Calculated properties

[HSE06] rubidium yttrium silver sulfide RbY2AgS4 (No. 187): D_calc = 4.218 g/cm^3, average nearest-neighbor distance = 2.835 Å, cell length a = 4.005 Å, unit-cell edge length c = 14.15 Å, average distance from the Ag site to its 6 nearest neighbors = 2.896 Å
[r²SCAN] Ba2SrSeO6 (No. 225), using the Ba2CaSeO6 cell parameters: average nearest-neighbor distance = 2.067 Å, average distance from the Sr site to its 6 nearest neighbors = 2.317 Å
[r²SCAN] ReB2-type RuB2 (P63/mmc): phonon contribution to the basal-plane electrical resistivity at room temperature = 92.60 μΩ·cm, phonon-limited electrical resistivity ρ_c at room temperature = 15.63 μΩ·cm, electron mean free path at room temperature = 6.187 nm [experiment: RuB2 (orthorhombic layered, puckered boron honeycomb, Pmmn): resistivity = 22.5 μΩ cm (315 K, electrical transport)]
[OFR2] rock-salt indium monoarsenide: V/N = 23 Å³/atom [experiment: InAs (F-43m): volume = 27.79 Å³/atom (diffraction)]
[PBEsol] CdGa4P4Se (R3m), +1% uniaxial strain along [0001], other dimensions held (remark: doubtful): average ε_∞ = 10.50, directionally averaged long-wavelength refractive index = 3.241
[MACE-MPA-0 (machine-learned potential)] Ba2AuO2Br (No. 166): compression modulus = 36 GPa
[HSE06] Ca2AlSi3 (Imm2) (remark: doubtful: it includes the strain energy of another functional's geometry): E_form = -0.4 eV per atom
[LC-ωPBE] Ba4Ge3O10 (No. 139), ε_[110] = -1.5%, uniaxial: calculated E_g (direct) = 7.748 eV, energy difference ΔE with respect to the unstrained lattice = 2.663 meV atom⁻¹, uniaxial stress (tension positive) = -4.480 GPa
[HISS] Ga2NAs (No. 156), biaxial ε_∥ = +1%, (0001) plane: calculated electronic band gap = 0.0 eV
[r²SCAN] Ga3BP3Bi (Amm2) (remark: doubtful): average ε_∞ = 12.14, directionally averaged long-wavelength refractive index = 3.485
[vdW-DF-cx] Mg2CdHgZn2Te6 (P2), +2.4% biaxial strain in the (001) plane: calculated E_g (direct) = 0.507 eV
[rVV10] IrSF (No. 160): calculated electronic band gap = 1.0 eV
[r²SCAN] intermetallic RuPt2 (No. 139): calculated electronic band gap = 0.0 eV
[HSE06] Ag2CdGeTe2Se2 (No. 5), biaxial ε_∥ = +0.75%, (100) plane: calculated electronic band gap = 0.7 eV
[r²SCAN+SOC] lanthanum silver silicide LaAgSi (No. 109): E_form = -0.6 eV per atom
[LAK] intermetallic MgYAuCu (No. 216): V/N = 20 Å³/atom